Computed values

formula, symmetry, case, functional, remark, total magnetic moment per atom [μB/atom], observed
Bh-ordered CoPt, -, -, r2SCAN meta-GGA, -, 1.15, "CoPt (tetragonal, P4/mmm): saturation moment per atom = 1.18 μB"
intermetallic Mn3NiZn4, "Cmmm, no. 65", -, DFT-LDA, -, 1.04, -
intermetallic Li2Gd3Au7Sn2, "Pnnm, no. 58", -, PBE+U, -, 1.56, -
Ni3Ag4, I4/mmm, on the lattice of Ni3Cu4, SCAN, -, 0.14, -
Li2Fe2SeO6, "C2/m, no. 12", -, r2SCAN meta-GGA, -, 0.00, -
barium calcium ruthenium oxide (BaCaRu2O6), "Imm2, no. 44", -, AM05, -, 0.31, -
vanadium tantalum oxide (VTaO4), "Cmmm, no. 65", 20 GPa, MS2, -, 0.32, -
TiMoS2Te2, "P-6m2, no. 187", "+1.5% equibiaxial strain in (0001), other strain components zero", r2SCAN+rVV10, -, 0.04, -
intermetallic TaCo, "Pm-3m, no. 221", -, DFT-LDA, not the ground state, 0.00, -
AlB2-type holmium diboride, -, -, DFT (PBE), -, 1.26, "saturation moment per atom = 3.003 μB (single crystal, 2 K, SQUID magnetization at 5 T along the easy axis)"
Lu2FeCoC2, Pmmm, -, DFT (PBEsol), -, 0.24, -
Co4Pt3Pd, Pmmm, at 16 GPa, revTPSS, -, 1.09, -
hcp nickel, "P63/mmc, no. 194", ferromagnetic (11-20) planes stacked antiferromagnetically, revTPSS, -, 0.00, Ni (Fm-3m): saturation moment per atom = 0.6 μB (bulk)
barium titanium manganese oxide (Ba3TiMn2O9), "Cmm2, no. 35", -, PBE+U, -, 0.41, -
bismuth vanadium selenide (BiVSe4), "P3m1, no. 156", -, PBE+D3(BJ), -, 0.18, -
B2 NiGa, Pm-3m, on the lattice of NiAl, DFT (PBE), -, 0.00, -
L12 FeNi3, Pm-3m, -, DFT (PBE), -, 1.19, "saturation moment per atom = 1.2 μB (Cu3Au type, 0 K, ordered state)"
TiWCo3Al3, R-3m, -, DFT-LDA, -, 0.10, -
fcc cobalt metal, -, -, r2SCAN meta-GGA, -, 1.86, "saturation moment per atom = 1.7 μB (fcc, bulk phase value)"
calcium manganese oxide (CaMnO2), "I41/amd, no. 141", -, DFT (PBE), -, 0.00, -
intermetallic WFe2, "P63/mmc, no. 194", -, DFT (PBE), doubtful, 0.38, -
Ba2CoSi2O7, P-421m, +4.5% shear strain between [110] and [001], DFT (PBEsol), -, 0.25, -
strontium zirconium osmium oxide (Sr2ZrOsO6), "P4/mmm, no. 123", -, PW91, -, 0.01, -
magnesium nickel iridium oxide (MgNi3Ir4O12), "Im-3, no. 204", -, PBE+U, -, 0.40, -
niobium tungsten molybdenum oxide (Nb2WMoO8), "C2/m, no. 12", -, PBE+U, -, 0.14, -
intermetallic FeNi7, "Fm-3m, no. 225", -, DFT (PBEsol), -, 0.87, -
cesium nickel trichloride (CsNiCl3), "P63/mmc, no. 194", uniaxial strain ∥ [0001]: +2.4%, DFT (PBEsol), -, 0.40, -
intermetallic AuMn, "Pm-3m, no. 221", -, DFT (PBEsol), -, 0.00, -
iron monotelluride (FeTe), "Cmcm, no. 63", -, WC, not the ground state, 0.00, -
hafnium titanium vanadium oxide (HfTi2VO8), "Pmmm, no. 47", uniaxial strain ∥ [001]: -2%, DFT (PBE), -, 0.08, -
intermetallic CdCePd, "P-62m, no. 189", -, DFT-LDA, -, 0.20, -
La2NiSiO6, "P4/mmm, no. 123", 3 GPa, DFT (PBEsol), not the ground state, 0.05, -